DFT results

When Rb2HfOF4 (Pnma) is calculated with r2SCAN+rVV10, the formation energy per atom is -3.6 eV per atom.
We ran r2SCAN on RbK3Br4 (Pm-3m) and found that its formation energy per atom is -2.0 eV per atom.
We ran r2SCAN+U on CoFe4AlO8 (R3m) and found that its formation energy per atom is -1.9 eV per atom.
We ran r2SCANh on NaLiS (F-43m) and found that its formation energy per atom is -1.3 eV per atom.
In experiments on Sb2O4 (phase not stated), the formation enthalpy is -907.5 kJ/mol (298 K). We ran r2SCAN+D3 on clinocervantite (SbO2) and found that its formation energy per atom is -1.5 eV per atom.
We ran r2SCAN on HfRhSn (F-43m) and found that its formation energy per atom is -0.7 eV per atom.
We ran r2SCAN+rVV10 on AlGeSe (P63mc) and found that its formation energy per atom is -0.6 eV per atom.
We ran r2SCAN on Zn2AlCr3Se8 (R-3m) and found that its formation energy per atom is -0.9 eV per atom.
We ran r2SCAN+rVV10 on La3O3TeI (P4/nmm) and found that its formation energy per atom is -3.2 eV per atom.
When PbNb2O6 (Amm2) is calculated with r2SCAN, the formation energy per atom is -2.6 eV per atom.
When Hf12Zr3N2 (P-1) is calculated with r2SCAN, the formation energy per atom is -0.5 eV per atom.
We ran r2SCAN+rVV10 on Cs2Nb3Re3Se6 (P-6) and found that its formation energy per atom is -0.8 eV per atom.
We ran PBE on CsTl4F5 (I-4) and found that its formation energy per atom is -1.9 eV per atom.
We ran r2SCAN on FeSc3O6 (Cm) and found that its formation energy per atom is -3.2 eV per atom.
We ran r2SCAN on LaZrO2N (Pnma) and found that its formation energy per atom is -3.0 eV per atom.
We ran r2SCAN+D4 on ThP2Se6 (P42/m) and found that its formation energy per atom is -0.8 eV per atom.
When NaOCN (Cm) is calculated with r2SCAN, the formation energy per atom is -1.0 eV per atom.
When Na2MnFeO4 (P2/c) is calculated with r2SCAN, the formation energy per atom is -1.9 eV per atom.
We ran r2SCAN+rVV10 on CuCdSCl (P2/m) and found that its formation energy per atom is -0.7 eV per atom.
In the lab, HfCo (Pm-3m) shows a formation enthalpy of -95 kJ/mol, or -0.4923 eV/atom (experimental value quoted from Guo and Kleppa). We ran PBE on CsCl-type HfCo and found that its formation energy per atom is -0.4 eV per atom.
When Li4HgAs2Se8 (P-4) is calculated with r2SCAN, the formation energy per atom is -0.6 eV per atom.
We ran r2SCAN on Na4CuO4 (P-1) and found that its formation energy per atom is -1.2 eV per atom.
Experiment gives Ti2O3 (R-3c) a formation enthalpy of -1520.9 kJ/mol, or -3.1526 eV/atom (β, 298 K). We ran PBE on α-Ti2O3 and found that its formation energy per atom is -2.9 eV per atom.
We ran r2SCAN+U+rVV10 on Mn3Cl8 (C2/m) and found that its formation energy per atom is -1.3 eV per atom.
When Li7N2F (R-3m) is calculated with PBE, the formation energy per atom is -0.8 eV per atom.
When NiCr2S4 (I41/amd) is calculated with r2SCAN+rVV10, the formation energy per atom is -0.9 eV per atom.
When RuSeS (Pmn21) is calculated with r2SCAN, the formation energy per atom is -0.6 eV per atom.
Measurements on Ni(NH3)2I2 (phase not stated) find a formation enthalpy of -350 kJ/mol (single crystal). When Ni(NH3)2I2 (C2/m) is calculated with r2SCAN+rVV10, the formation energy per atom is -0.5 eV per atom.
We ran r2SCAN+rVV10 on SrV2O6 (C2/m) (no spin) and found that its formation energy per atom is -2.7 eV per atom.
When Tl8TeSe3 (R-3m) is calculated with PBE, the formation energy per atom is -0.3 eV per atom.
We ran r2SCAN+U on Cs2MgVF6 (Fm-3m) and found that its formation energy per atom is -3.3 eV per atom.
When SrCrAcO4 (I4mm) is calculated with r2SCAN+U, the formation energy per atom is -3.2 eV per atom.